With EAM (force field), we obtain for Pt2CuAl2 (P3m1) (remark: without LO-TO splitting) a highest optical phonon frequency at Γ of 326 1/cm.
With DFT (PBEsol), we obtain for Cu4Al3 (C2/m) ((001)-plane biaxial strain: +1%) an atomic volume of 12.9 Å3/atom.
With DFT-LDA, we obtain for TiTe2 (Fd-3m) an atomic volume of 25.5 Å3/atom. In the lab, TiTe2 (P-3m1) shows a volume of 26.76 Å³/atom (diffraction).
With MACE-MPA-0 (machine-learned potential), we obtain for Ti3Nb2C2N3 (Imm2) (remark: without LO-TO splitting) a highest optical phonon frequency at Γ of 624 1/cm.
With GLLB-SC, we obtain for cubic Cs3Sb (uniaxial [110] strain of -1.2%) an average electron effective mass of 0.44 m_0.
Calculations on MgCd3SSe3 (R3m) ([1-100], [11-20] shear strain component = +1.8%) with DFT (PBEsol) yield a hole effective mass mh* harmonically averaged over directions of 0.285 m_0, an E_strain of 0.504 meV/atom and a shear stress of 0.332 GPa.
Calculations on cubic SrTiO3 (Pm-3m) (-2% biaxial strain in the (111) plane) with PET-OMAD-S (machine-learned potential) yield an E_strain of 10.89 meV/atom and a mean in-plane stress (negative in compression) of -7.639 GPa.
With r2SCAN meta-GGA, we obtain for Ga5AlN6 (P3m1) an average electron effective mass of 0.21 m_0.
With DFT-LDA, we obtain for CuAu-I ordered GaInAs2 (P-4m2) (-0.5% biaxial strain in the (001) plane) (remark: without LO-TO splitting) a highest optical phonon frequency at Γ of 247 1/cm.
With DFT-LDA, we obtain for Cd2SSe (Amm2) (remark: doubtful: it includes the strain energy of another functional's geometry) an E_form of -0.35 eV per atom.
With PBE+U, we obtain for Sr2FeSb2O8 (C2/m) an atomic volume of 18.0 Å3/atom.
Calculations on K4Na4SiGe3As8 (C2) ((001)-plane biaxial strain: -1.2%) with DFT (PBE) yield an atomic volume of 28.6 Å3/atom.